[DFT (PBEsol)] 3C-CSi, [001]–[110] shear strain: +5.4%: harmonic mean of the directional hole effective masses = 0.519 mₑ, E_strain = 22.96 meV/atom, stress in shear = 13.15 GPa; vs experimental value: unstrained CSi (3C, F-43m): hole mass = 0.45 m_e
[MS2] elpasolite AgCl6Cs2Sb, at 6 GPa: harmonic mean of the directional hole effective masses = 0.311 mₑ
[DFT (PBE)] c-AsB, +2.4% (111) biaxial strain: harmonic mean of the directional hole effective masses = 0.250 mₑ, E_strain = 16.33 meV/atom, average in-plane normal stress (+ tensile, − compressive) = 7.400 GPa
[DFT (LDA)] AlGaP2 (space group P-4m2), +1.2% (110) biaxial strain: harmonic mean of the directional hole effective masses = 0.263 mₑ, E_strain = 2.322 meV/atom, average in-plane normal stress (+ tensile, − compressive) = 1.594 GPa
[AM05] Al3GaN4 (space group I-42m), -3% (100) biaxial strain (remark: doubtful): harmonic mean of the directional hole effective masses = 0.643 mₑ
[DFT (LDA)] wurtzite ZnS (space group P63mc), at 5 GPa: harmonic mean of the directional hole effective masses = 0.442 mₑ; vs experimental value: ZnS (P63mc) at ambient pressure: hole mass = 0.49 m_e (in the basal plane, top)
[DFT (PBE)] AlInP2 (space group P-4m2): harmonic mean of the directional hole effective masses = 0.256 mₑ
[DFT (PBE)] rock-salt CaS (space group Fm-3m), +1.5% biaxial strain in the (001) plane: harmonic mean of the directional hole effective masses = 0.510 mₑ, E_strain = 4.309 meV/atom, average in-plane normal stress (+ tensile, − compressive) = 1.881 GPa